Computed values

[r²SCAN] B1 LiCl: mean atomic volume = 17 Å^3/atom; vs measured: volume 17.00 Å³/atom (diffraction)
[WC] InGa3As4 (space group Cm), (010) surface, 10.4 Å film: ionization potential (IP) = 5.1 eV
[GGA-PBE] PtNiCu2(110) surface (space group No. 25), 8.5 Å film: average DOS within approximately ±0.2 eV of the Fermi level = 1.079 states/eV per atom
[GGA-PBEsol] MoNi3 (space group Pmmn), (100) surface, 4.2 Å film: work function φ = 5.1 eV
[GGA-PBE] C15 CaPt2, neutral boron at an interstitial site (B_i), 24-atom cell: maximum displacement of a host atom from its unrelaxed position = 0.493 Å
[SevenNet-l3i5 (machine-learned potential)] ordered Ga0.6Al0.4As(010) surface (space group No. 8), 6.0 Å film: specific surface energy = 0.6 J/m2
[LDA] ordered HgSe0.5Te0.5 (space group No. 156): lattice parameter a = 4.432 Å, cell length c = 7.263 Å, mass density = 8.167 g/cm3, average nearest-neighbor distance = 2.678 Å, separation of the closest pair of atoms = 2.635 Å
[r²SCAN] Ba4Zr2HfPbO12 (space group No. 139): E_form = -3.2 eV atom⁻¹
[GGA-PBE] ordered HgS0.5Se0.5(10-10) surface (space group No. 186), 7.5 Å film: conduction band minimum below the vacuum level = 5.0 eV
[MACE-MPA-0 (machine-learned potential)] ordered AlP0.25As0.25Sb0.5 (space group No. 160): min. optical phonon freq. at Γ (imag. as negative) = 47.92 cm-1
[GGA-PBEsol] Ag2Cu2Al(11-20) surface (space group No. 160), 4.2 Å film (remark: doubtful): average DOS within approximately ±0.2 eV of the Fermi level = 0.426 states/eV per atom
[HSE06@PBE] K2BaSnO4 (space group No. 2): calculated energy gap = 3.3 eV
[GGA-PBE] RbLuOS(11-20) surface (space group No. 160), 3.7 Å film: conduction band minimum below the vacuum level = 2.0 eV
[PBE0] ordered W0.25Mo0.75SSe (space group No. 6), neutral selenium vacancy (VSe) (site 4 of 4), 24-atom cell: calculated largest energy gap near the Fermi level = 1.809 eV, calculated energy gap between occupied and unoccupied states = 1.809 eV
[GGA-PBE] InAl5(010) surface (space group No. 12), 4.5 Å film: work function φ = 4.3 eV
[r²SCAN] alpha-GeSe, freestanding sheet, 2 layers: conduction band minimum below the vacuum level = 3.5 eV; vs measured: GeSe (Pnma): electron affinity 4.27 eV (ionisation energy less the band gap)